First-principles data

Fe in I4/mmm, -1.2% uniaxial strain along [001] by PBE -> mean atomic volume 10.7 A^3/atom; vs expt.: unstrained Fe (Im-3m): volume = 11.84 Å³/atom (diffraction)
Mg3Pt3As4 in P-43m by PET-OMat-S (machine-learned potential) (remark: without LO-TO splitting) -> top zone-centre optical mode 245 1/cm
Fe3NiB2 in Fmm2, biaxial ε∥ = +2%, (001) plane by PET-OMat-S (machine-learned potential) -> mean atomic volume 9.2 A^3/atom
HfTi2Si2 in I4/mmm, biaxial ε∥ = -1.2%, (110) plane by PBE -> mean atomic volume 16.3 A^3/atom